Calculated properties

Ni3Te4 in R-3m, #166 was studied in HISS, where its mean atomic volume equals 20.0 A^3/atom.
Within MACE-MPA-0 (machine-learned potential), ZnCo3Mn2 in P-3m1, #164 is found to have an E_f of -0.03 eV per atom.
tetragonal strontium molybdate (at 8 GPa) was studied in MACE-MPA-0 (machine-learned potential), where its mean atomic volume equals 14.0 A^3/atom. Experiment gives SrMoO4 (I41/a) at ambient pressure a volume of 14.59 Å³/atom (diffraction).
Within DFT (LDA), chromium(II) sulfide in P63/mmc, #194 (+2.4% biaxial strain in the (0001) plane) is found to have a mean atomic volume of 12.6 A^3/atom. Measurements on unstrained CrS (P63/mmc) find a volume of 14.81 Å³/atom (diffraction).
Within PBEsol+SOC, Al2NiIr2MnTi2 in P-4m2, #115 is found to have a density of electronic states g(E) within roughly 0.2 eV on either side of the Fermi level of 0.438 states/eV per atom.
Zr2HfSe6 in P-31c, #163 was studied in HSE06+D3, where its mean atomic volume equals 25.8 A^3/atom.
Within HISS, Fe8Co4SiGe3 in P-43m (remark: doubtful: the cell isn't fully relaxed) is found to have a mean atomic volume of 12.3 A^3/atom.
Cu2Ta in Fd-3m, #227 (+1.6% biaxial strain in the (110) plane, other dimensions held) was studied in OFR2, where its density of electronic states g(E) within roughly 0.2 eV on either side of the Fermi level equals 1.859 states/eV per atom.
Within HSEsol, Al11Ti5 in P4mm, #99 (+2.4% uniaxial strain along [110]) is found to have a density of electronic states g(E) within roughly 0.4 eV on either side of the Fermi level of 0.318 states/eV per atom.
Within MACE-MPA-0 (machine-learned potential), AlYLa2O6 in I4/m, #87 is found to have an E_f of -3.44 eV per atom.
Within hybrid DFT (HSE06), Au4InGaAl2S8 in Amm2 is found to have an E_f of -0.52 eV per atom.
L12 Cu3Pd in Pm-3m, #221 (-3% uniaxial strain along [111]) was studied in vdW-DF2, where its mean atomic volume equals 14.1 A^3/atom. As measured, unstrained Cu3Pd (Pm-3m) has a volume of 12.56 Å³/atom (diffraction).
GaBN2 in P-6m2, #187 was studied in DFT (LDA), where its conduction-band effective mass equals 0.53 m_e.
alpha-Pt3Nb (+1% biaxial strain in the (001) plane) was studied in DFT-PBEsol, where its mean atomic volume equals 15.5 A^3/atom. As measured, unstrained Pt3Nb (P21/m) has a volume of 15.35 Å³/atom (diffraction).
ordered Y3Sc0.5In0.5N4 in P2/m, #10 was studied in PET-MAD-S 1.6 (machine-learned potential), where its mean atomic volume equals 14.0 A^3/atom.
Within optB88-vdW, MnCo2Ni9 in P4/mmm (remark: doubtful: it includes the strain energy of another functional's geometry) is found to have an E_f of -0.01 eV per atom.
Within DFT (r2SCAN), hafnium oxysulfide in P213, #198 (+3% uniaxial strain along [001], other dimensions held) is found to have a ΔE vs. the undeformed cell of 9.535 meV atom⁻¹ and a uniaxial tensile stress (negative in compression) of 6.519 GPa.
Within DFT-PBEsol, Ti3Pd5 in P4/mmm is found to have a mean atomic volume of 15.0 A^3/atom.
Within PET-MAD-S 1.6 (machine-learned potential), Pd2Ge in P4/nmm, #129 (-2.4% biaxial strain in the (001) plane) is found to have a mean atomic volume of 15.1 A^3/atom.
AgS2TaO7 in Cmcm, #63 was studied in MACE-MPA-0+D3(BJ) (machine-learned potential), where its mean atomic volume equals 14.4 A^3/atom.
In4Sb3Se in Pmm2, #25 was studied in DFT (r2SCAN), where its density of electronic states g(E) within roughly 0.2 eV on either side of the Fermi level equals 0.426 states/eV per atom.
SrGe2Sb2 in R-3m was studied in DFT (LDA), where its E_f equals -0.35 eV per atom.
Eu2H3Cl in P-3m1, #164 (+0.8% biaxial strain in the (0001) plane) was studied in hybrid DFT (HSE06), where its largest local magnetic moment (spin contribution) equals 6.715 μ_B and its average in-plane normal stress (+ tensile, − compressive) equals 0.836 GPa.
Mn2TiSe6 in P-3m1, #164 was studied in hybrid DFT (HSE06), where its computed electronic band gap equals 0.00 eV.